DFT-HSE06 gives strontium bromoiodide in Pnma, #62 a computed band gap of 4.55 eV. Measurements on it find an optical gap of 5.7 eV (78 K).
DFT-HSE06 predicts that PbThTe3 in Pnma, #62 has a computed band gap of 1.74 eV.
DFT-HSE06 predicts that Sr2HfGeO6 in I4/m, #87 has a computed band gap of 6.40 eV.
DFT-r2SCAN predicts that VNi2Pd4Pt3 in P2/m, #10 has a computed band gap of 0.00 eV.
an optimally tuned hybrid with spin-orbit coupling predicts that Pb(AsF6)F3 in C2/c has a computed band gap of 4.92 eV.
DFT-HSE06 gives aluminum orthovanadate in R-3, #148 a computed band gap of 4.53 eV.
DFT-HSE06 predicts that ScGa3O6 in R3, #146 has a computed band gap of 5.18 eV.
DFT-r2SCAN gives TiPt3 in Pmmn, #59 a computed band gap of 0.00 eV.